{"formula": "ordered Mg0.5Cd0.5GeAs2", "sg": "I-4, tetragonal", "xc": "an optimally tuned hybrid (PBE-based, with a spin-orbit correction)", "calculated excess of the least direct gap over the band gap, by the optimally tuned hybrid [eV]": 0.00}
{"formula": "Ag2Au4Ca", "sg": "I4/mmm, tetragonal", "xc": "r2SCAN meta-GGA", "net moment [μB/atom]": 0.0}
{"formula": "ordered Hg0.2Cd0.8Te", "sg": "R3m, rhombohedral", "xc": "HSE06 hybrid DFT", "calculated band gap [eV]": 1.0, "experiment": "Hg0.2Cd0.8Te (alloy, F-43m): band gap = 1.05 eV (300 K, optical transmission)"}
{"formula": "N5Sc4Ti", "sg": "I4/mmm, tetragonal", "xc": "r2SCAN meta-GGA", "energy of formation [eV/atom]": -2.1}
{"formula": "AsO4Sc", "sg": "I41/a, tetragonal", "xc": "r2SCAN meta-GGA", "bulk modulus [GPa]": 177}
{"formula": "HfO2", "sg": "Pca21, orthorhombic", "xc": "r2SCAN meta-GGA", "net moment [μB/atom]": 0.0}
{"formula": "kesterite Cu2S4SnZn(213) surface", "xc": "r2SCAN meta-GGA", "remark": "may be polar", "surface energy [J/m2]": 0.6}
{"formula": "Ir2SiZr(010) surface", "sg": "Cmcm, orthorhombic", "xc": "r2SCAN meta-GGA", "surface energy [J/m2]": 2.4}